Computed values

Within GGA-PBEsol, S substituting for P (site 4 of 5) in monoclinic In₄Al₄P₅Sb₃ (space group Pm) (1 out of 10) (remark: doubtful) is found to have an energy of substitution of -0.15 eV.
Within r2SCAN meta-GGA, In substituting for Pd (site 3 of 4) in Nb2PtPd9 (space group P4/mmm) (1 in 18) is found to have a density of states within about 0.4 eV of the Fermi energy of 0.716 states/eV per atom.
Rh substituting for Te in β-gallium(II) telluride (1 out of 16) was studied in r2SCAN+D3(BJ)-ATM+SOC, where its computed maximum bandgap in the neighbourhood of the Fermi energy equals 0.456 eV and its computed energy of the lowest unoccupied state relative to the highest occupied state equals 0.000 eV. In the lab, GaTe (P63/mmc) shows a smallest direct gap of 1.45 eV (film, optical transmission).
Within HSE06 hybrid DFT, a (112̄0)-oriented rhombohedral Cd₅S₃Te₂ surface (space group R3m) (t_film = 8.6 Å) is found to have a computed band gap Eg of 2.19 eV. When CdS0.6Te0.4 (alloy) is measured, the optical gap is 1.54 eV (film, direct allowed transition, Tauc plot).
a (100)-oriented monoclinic Eu₅Pd₂ surface (space group C2/c) (t_film = 8.2 Å) was studied in GGA-PBEsol, where its mean nearest-neighbour distance equals 2.937 Å, its film thickness (nucleus to nucleus) equals 7.107 Å and its smallest interatomic separation equals 2.919 Å.
A two-dimensional crystal of rhombohedral zirconium(IV) selenide (space group R3̄m) (3 layers thick) was studied in TASK (remark: doubtful), where its effective mass of electrons equals 0.41 mₑ.
A neutral Al vacancy (site 2 of 2) in orthorhombic PdAl₃ (space group Pnma) (32 atoms per supercell) was studied in HSE06 hybrid DFT, where its density of states within about 0.4 eV of the Fermi energy equals 0.261 states/eV per atom.
a (112̄0)-oriented rhombohedral BaSrIrGa surface (space group R3m) (t_film = 6.5 Å) was studied in HSEsol+SOC, where its computed band gap Eg equals 0.00 eV.
Within r2SCAN+SOC, a (100)-oriented tetragonal FeCuAl surface (space group P4/nmm) (t_film = 4.4 Å) is found to have a magnetic moment of 0.96 μ_B/atom.
Within r2SCAN meta-GGA, a neutral O vacancy (site 4 of 6) in triclinic KZnB₃O₆ (space group P1̄) (44-atom supercell, referenced to the pure elements) is found to have an E_f of 6.18 eV.
Within HSE06 hybrid DFT, the (001) surface of GaNbO4 (space group P2/c) (4.9 Å film) is found to have a CBM depth below vacuum of 3.81 eV.
The (010) surface of Ca3YHf2As6 (space group C2/m) (11.9 Å film) was studied in MS0, where its workfunction equals 4.50 eV.
Cu2AlBS4 (space group C2) was studied in HSE06 hybrid DFT, where its volume per atom equals 16.3 Å³/atom.
Within r2SCAN meta-GGA, Hg substituting for B (site 1 of 5) in MgB7 (space group Imma) (1 in 28) is found to have an a-axis length of 6.057 Å, a b lattice parameter of 10.71 Å, a c of 8.299 Å, a ⟨d⟩ from the doped site to its 6 NNs of 2.220 Å and a volumetric strain based on volume per atom of 6.880 %.
Within GGA-PBEsol, Co substituting for Pt (next to 6 Ag and 6 Pt) in trigonal Pt₇Ag₂ (space group P3̄1m) (1 out of 21) is found to have a density of states within about 0.4 eV of the Fermi energy of 1.135 states/eV per atom, a spin polarisation near the Fermi level of -12.23 % and a largest atomic spin magnetic moment of 2.080 Bohr magnetons.
Within HSE12, a (100)-oriented orthorhombic TiCoAl surface (space group Cmcm) (t_film = 7.7 Å) is found to have a computed band gap Eg of 0.00 eV.
Within GGA-PBEsol, a (100)-oriented orthorhombic Ti₂Cu₃Al surface (space group Cmmm) (t_film = 8.3 Å) is found to have a computed band gap Eg of 0.00 eV.
A neutral Pd vacancy (site 2 of 3) in Nb2RuPd5 (space group Pbam) (32-atom cell) was studied in HSE06 hybrid DFT, where its density of states within about 0.4 eV of the Fermi energy equals 0.441 states/eV per atom.
A (001) film of TiGa2 (about 12 Å thick, with In for the outermost Ga) was studied in DFT-LDA, where its density of states within about 0.2 eV of the Fermi energy equals 0.457 states/eV per atom.
BaFe2Si2 (space group I4/mmm) was studied in GGA-PBEsol (remark: without LO-TO splitting), where its ω_max(Γ) equals 437 1/cm.
monoclinic Pb₆S₂SeTe₃ (space group C2/m) was studied in HSE06 hybrid DFT, where its computed band gap Eg equals 1.02 eV.
a (100)-oriented tetragonal Fe₂CoPt surface (space group I4̄m2) (t_film = 3.6 Å) was studied in HISS (remark: doubtful), where its workfunction equals 4.02 eV.
Within PBEsol+SOC, a (001)-oriented tetragonal CoPt₂ surface (space group I4₁/amd) (t_film = 5.7 Å) (remark: doubtful: it includes the strain energy of another functional's geometry) is found to have a surface energy of 2.74 J/m².
CoPdMnNi (space group C2/m) was studied in r2SCAN meta-GGA, where its magnetic moment equals 1.60 μ_B/atom.